Simulation summary

Cd3ZnSe2Te2 in Pmm2, neutral tellurium self-interstitial (Te_i), 32 atoms per supercell | hybrid DFT (HSE06) | calculated widest gap near the Fermi level 1.289 eV | calculated gap between filled and empty levels 1.289 eV
tin zirconium sulfide SnZrS3 in Pnma | r2SCAN0 | calculated widest gap near the Fermi level 2.577 eV | calculated gap between filled and empty levels 2.577 eV [experiment: band gap = 1.16 eV (powder, optical measurement)]
lithium tantalum oxide Li2TaO3 in C2/m, neutral lithium vacancy defect (Vac_Li) (site 3 of 3), 36 atoms per supercell | hybrid DFT (HSE06) | calculated widest gap near the Fermi level 2.857 eV | calculated gap between filled and empty levels 0.175 eV | net spin moment of the cell 1 μB | largest spin moment on one atom 0.178 μB
potassium sodium rhodium fluoride K2NaRhF6 in Fm-3m | DFT (r2SCAN) | calculated widest gap near the Fermi level 2.654 eV | calculated gap between filled and empty levels 2.654 eV
JBW zeolite SiO2, neutral oxygen vacancy defect (Vac_O) (site 4 of 4), 36 atoms per supercell | DFT (r2SCAN) | calculated widest gap near the Fermi level 5.976 eV | calculated gap between filled and empty levels 5.976 eV [experiment: undoped SiO2 (quartz, P3121): band gap = 9.0 eV (approximate)]
rhombohedral As2Te3 | r2SCAN+D3(BJ)-ATM | calculated widest gap near the Fermi level 0.307 eV | calculated gap between filled and empty levels 0.307 eV [experiment: As2Te3 (C2/m): band gap = 1.0 eV (298 K)]
potassium silver gold phosphide K4AgAuP2 in C2/m | B1WC | calculated widest gap near the Fermi level 1.778 eV | calculated gap between filled and empty levels 1.778 eV
Y3CuGeS7 in P6_3 | DFT (r2SCAN) | calculated widest gap near the Fermi level 2.131 eV | calculated gap between filled and empty levels 2.131 eV [experiment: band gap = 2.12 eV (hexagonal, approximate)]
O1-NiO2 in P-3m1, hafnium at the nickel position (Hf_Ni), 1 of 9 replaced | HSE06+D3(BJ) | calculated widest gap near the Fermi level 2.449 eV | calculated gap between filled and empty levels 2.449 eV
lutetium copper lead selenide LuCuPbSe3 in Cmcm, cadmium at the lutetium position (Cd_Lu), 1 of 6 replaced | hybrid DFT (HSE06) | calculated widest gap near the Fermi level 1.707 eV | calculated gap between filled and empty levels 0.000 eV
SrScAgSeTe2 in Cmcm | hybrid DFT (HSE06) | calculated widest gap near the Fermi level 1.314 eV | calculated gap between filled and empty levels 1.314 eV
Lu2Si2O7 in C2/m, tin at the lutetium position (Sn_Lu), 1 of 6 replaced | hybrid DFT (HSE06) | calculated widest gap near the Fermi level 2.934 eV | calculated gap between filled and empty levels 1.294 eV | net spin moment of the cell 1 μB | largest spin moment on one atom 0.258 μB [experiment: undoped Lu2Si2O7 (C2/m): optical gap = 7.15 eV (10 K, exciton peak in synchrotron VUV luminescence excitation)]
Sr2OsO6 in P-3, neutral O interstitial, 27-atom cell | WC | calculated widest gap near the Fermi level 0.548 eV | calculated gap between filled and empty levels 0.548 eV
NaBiF6 in R-3, neutral F interstitial, 32-atom cell | r2SCAN+D3(BJ)-ATM | calculated widest gap near the Fermi level 2.212 eV | calculated gap between filled and empty levels 2.212 eV
calcium titanium nitride Ca4TiN4 in P-1, scandium at the titanium position (Sc_Ti), 1 of 4 replaced | hybrid DFT (HSE06) | calculated widest gap near the Fermi level 1.794 eV | calculated gap between filled and empty levels 0.296 eV | net spin moment of the cell 1 μB | largest spin moment on one atom 0.503 μB
barium calcium cadmium antimonide BaCaCdSb2 in Cmc2_1 | DFT (LDA) | calculated widest gap near the Fermi level 0.271 eV | calculated gap between filled and empty levels 0.271 eV
anatase TiO2 in I4_1/amd, yttrium at the titanium position (Y_Ti), 1 of 18 replaced | DD-PBE0 | calculated widest gap near the Fermi level 2.536 eV | calculated gap between filled and empty levels 0.912 eV | net spin moment of the cell 1 μB | largest spin moment on one atom 0.202 μB [experiment: undoped TiO2 (anatase, I41/amd): band gap = 3.2 eV]
francium sodium phosphide FrNa2P in Pmmn, neutral francium vacancy defect (Vac_Fr), 32 atoms per supercell | hybrid DFT (HSE06) | calculated widest gap near the Fermi level 0.458 eV | calculated gap between filled and empty levels 0.056 eV | net spin moment of the cell 1 μB | largest spin moment on one atom 0.098 μB
GeSiN2O in Cc, gallium at the silicon position (Ga_Si), 25% Ga doping | SCAN | calculated widest gap near the Fermi level 3.458 eV | calculated gap between filled and empty levels 0.000 eV
ilmenite-type ZnGeO3 in R-3, Fe substituting for Ge, 1 in 8 | rSCAN (remark: doubtful) | calculated widest gap near the Fermi level 0.981 eV
beryllium zinc selenide BeZnSe2 in Pna2_1, bismuth at the selenium position (Bi_Se) (site 1 of 2), 1 of 16 replaced | evGW0@r2SCAN | calculated widest gap near the Fermi level 1.940 eV | calculated gap between filled and empty levels 0.992 eV
manganese zinc fluoride MnZnF4 in Pnc2 | hybrid DFT (HSE06) (remark: not the ground state) | calculated widest gap near the Fermi level 3.836 eV | calculated gap between filled and empty levels 3.836 eV | largest spin moment on one atom 4.444 μB
Rb4CaBr6 in R-3c | DFT (LDA) | calculated widest gap near the Fermi level 4.035 eV | calculated gap between filled and empty levels 4.035 eV
barium chromium niobium oxide Ba2CrNbO6 in Fm-3m, neutral oxygen vacancy defect (Vac_O), 40 atoms per supercell | HSEsol (remark: not the ground state; doubtful) | calculated widest gap near the Fermi level 0.759 eV
Pb7STe6 in P-1, neutral lead vacancy defect (Vac_Pb) (site 2 of 4), 28 atoms per supercell | r2SCAN+rVV10 | calculated widest gap near the Fermi level 0.927 eV | calculated gap between filled and empty levels 0.000 eV
Ga3AlP3As in Pm, Sn substituting for Al, 1 in 4 | DFT (PBEsol) | calculated widest gap near the Fermi level 1.047 eV | calculated gap between filled and empty levels 0.000 eV
CdZn3S2Te2 in Pm, neutral S vacancy (next to 2 Cd and 2 Zn), 32-atom cell | r2SCAN+SOC | calculated widest gap near the Fermi level 0.851 eV | calculated gap between filled and empty levels 0.851 eV
zirconium molybdenum oxide ZrMo2O8 in C2/m | DD-r2SCANH | calculated widest gap near the Fermi level 5.241 eV | calculated gap between filled and empty levels 5.241 eV
SrH4O2Cl2 in C2/c | r2SCAN+D3(BJ) | calculated widest gap near the Fermi level 5.954 eV | calculated gap between filled and empty levels 5.954 eV
rubidium calcium chloride RbCaCl3 in R3c | DFT (PBEsol) | calculated widest gap near the Fermi level 5.224 eV | calculated gap between filled and empty levels 5.224 eV
Mo3Se4 in R-3 | HISS | calculated widest gap near the Fermi level 1.711 eV | calculated gap between filled and empty levels 0.112 eV [experiment: band gap = 0 eV (Chevrel phase, a metal, no gap)]
InVO4 in Pnc2 | DD-PBE0 | calculated widest gap near the Fermi level 3.642 eV | calculated gap between filled and empty levels 3.642 eV